PET-MAD-S 1.6 (machine-learned potential) run on wurtzite MgTe (P63mc) (remark: without LO-TO splitting) finished: top zone-centre optical mode = 278 cm^-1
MACE-MPA-0 (machine-learned potential) run on orthorhombic CaAg4P2 (Cmmm), at 2.5 GPa (remark: without LO-TO splitting) finished: top zone-centre optical mode = 385 cm^-1
DFT (r2SCAN) run on CuAsS2 (Pnma) (remark: without LO-TO splitting) finished: top zone-centre optical mode = 384 cm^-1
MACE-MPA-0 (machine-learned potential) run on trigonal BAl3N2P2 (P3m1) (remark: without LO-TO splitting) finished: top zone-centre optical mode = 1142 cm^-1
DFT (r2SCAN) run on Sc2PBi (P63/mmc) (remark: without LO-TO splitting) finished: top zone-centre optical mode = 299 cm^-1
r2SCAN+D3(BJ) run on ε-InSe (P-6m2), +0.8% uniaxial strain along [0001] (remark: without LO-TO splitting) finished: top zone-centre optical mode = 228 cm^-1; vs experiment: unstrained InSe (P-6m2): highest zone-centre phonon 226 cm⁻¹ (Raman scattering)
DFT (r2SCAN) run on tetragonal TaAg2Cu3 (P4mm) (remark: without LO-TO splitting) finished: top zone-centre optical mode = 219 cm^-1
hybrid DFT (HSE06) run on orthorhombic BaO3 (Aea2), at 2.5 GPa (remark: without LO-TO splitting) finished: top zone-centre optical mode = 977 cm^-1